First-principles data

## InAlN2 in P3m1, cell parameters taken from GaAlN2
GW (G0W0@PBE) results
theoretical band gap: 2.61 eV
experiment: Al0.5In0.5N (alloy, wurtzite, P63mc): optical gap 2.56 eV (film, sputtered on sapphire, degenerate n-type 10^20-10^21 cm-3, Burstein-Moss shifted)

## La2TaNbN4 in P-6m2, cell parameters taken from Sc2TaNbN4
TPSS results
D(E) averaged from about 0.2 eV below to about 0.2 eV above EF: 0.082 states/eV per atom

## Ge3C in R3m
GFN1-xTB (tight binding) results
D(E) averaged from about 0.2 eV below to about 0.2 eV above EF: 0.122 states/eV per atom
polycrystalline shear modulus in the Voigt-Reuss-Hill approximation: 28.92 GPa
VRH-averaged elastic modulus E: 78.64 GPa
second-order elastic constant C11: 117.7 GPa
second-order elastic constant C12: 87.23 GPa
second-order elastic constant C13: 60.27 GPa

## InBNSb in Cm
PBE+D3(BJ) results
lattice parameter a: 4.433 Å
b: 5.801 Å
unit-cell edge length c: 5.997 Å
crystal density: 5.974 g/cm³
avg. NN distance rNN: 1.791 Å
cell angle beta (conventional cell): 109.6 deg

## HfTiGe2 in Cmmm, +1.5% uniaxial strain along [010]
PBE results
D(E) averaged from about 0.2 eV below to about 0.2 eV above EF: 0.505 states/eV per atom
ΔE vs. the undeformed cell: 1.022 meV atom⁻¹
uniaxial normal stress (compression negative): 1.312 GPa

## Pb2NCl in R-3m, at 3 GPa
r2SCAN results
D(E) averaged from about 0.2 eV below to about 0.2 eV above EF: 0.098 states/eV per atom

## Sc2AlN3 in P-3m1, uniaxially strained by +0.8% along [0001]
PBE results
ΔE vs. the undeformed cell: 0.792 meV atom⁻¹
uniaxial normal stress (compression negative): 3.507 GPa

## Ru in Fm-3m
PBEsol results
lattice parameter a: 3.766 Å
mean distance between the ruthenium site and the 12 closest atoms: 2.663 Å

## CoSe in Cmcm, -2% biaxial strain in the (001) plane
PBE results
D(E) averaged from about 0.4 eV below to about 0.4 eV above EF: 0.960 states/eV per atom
ΔE vs. the undeformed cell: 6.346 meV atom⁻¹
average of the two in-plane principal stresses (tension taken as positive): -3.204 GPa

## SnGeSe2, sheet, +1.2% in-plane biaxial strain
HSE06 results
remark: doubtful: the k-points may have missed a band edge, or a crossing of bands
theoretical Eg^dir: 1.783 eV

## GaAlP2 in P-4m2, -1% biaxial strain in the (001) plane
r2SCAN results
volume per atom: 20.2 A^3/atom

## Na8InHg3Pb4 in P-6m2, (0001) in-plane biaxial strain of +3%
PBE results
strain along the (0001) plane normal: -0.878 %

## cubic SbK3
PBE results
volume per atom: 38.4 A^3/atom
experiment: volume 38.29 Å³/atom (diffraction)

## Li3V6O13 in C2/m
PBE+U results
volume per atom: 11.1 A^3/atom
experiment: volume 10.53 Å³/atom (295 K, diffraction)

## V3Mn3Sn2 in Pm
PBEsol results
ΔHf: -0.06 eV atom⁻¹

## IrCo9Al2 in P-3m1, at 2.5 GPa
SevenNet-l3i5 (machine-learned potential) results
volume per atom: 11.4 A^3/atom

## Ca3Al in Fm-3m
PET-MAD-S 1.6 (machine-learned potential) results
remark: without LO-TO splitting
highest-frequency Γ mode without LO–TO splitting: 200 1/cm

## In2PSb in P3m1, P3m1 ordered phase, 38% dissimilar pairs
PET-OMat-S (machine-learned potential) results
volume per atom: 31.4 A^3/atom

## TaNbWC3 in P-6
RPBE results
remark: doubtful
D(E) averaged from about 0.4 eV below to about 0.4 eV above EF: 0.460 states/eV per atom

## KAuBr2 in P-3m1
PBE results
ΔHf: -0.80 eV atom⁻¹

## Ga6N5P in Cm, +1% biaxial strain in the (001) plane
GFN1-xTB (tight binding) results
ΔE vs. the undeformed cell: 1.391 meV atom⁻¹
average of the two in-plane principal stresses (tension taken as positive): 1.515 GPa

## Mg2SnGeO6 in R3, +1% uniaxial strain along [11-20]
HSE06@PBE results
theoretical band gap: 4.60 eV

## ZrMoC2 in R-3m, at 9 GPa
PBEsol results
D(E) averaged from about 0.2 eV below to about 0.2 eV above EF: 0.309 states/eV per atom
average band velocity magnitude at EF: 5.186 10⁵ m/s

## TiSi3O8 in C2/m, (010) in-plane biaxial strain of +0.75%
LDA results
remark: doubtful
electron effective mass: 2.32 m₀